First-principles data

When GeSi2Sn (space group P3m1, no. 156) (+2% (0001) biaxial strain, out-of-plane dimension fixed) is calculated with r2SCANh, the theoretical band gap is 0.0 eV.

When HfO5W (space group Pmn21, no. 31) (under uniaxial strain of -3.6% in the [100] direction) is calculated with HSE06@PBE, the theoretical smallest direct gap is 2.672 eV.

We ran HSE on S4Se2Ti2V (space group P3m1, no. 156) and found that its theoretical band gap is 0.0 eV.

As measured, Cl3Y (C2/m) has a volume of 31.05 Å³/atom (diffraction). When Cl3Y (space group P63/m, no. 176) is calculated with GGA-PBEsol, the volume is 23 Å³/atom.